{"compound": "Y6WO12", "space_group": "R-3", "method": "DFT-r2SCAN", "cell volume per atom [Å^3/atom]": 13.5, "observed": "volume = 13.48 Å³/atom (diffraction)"}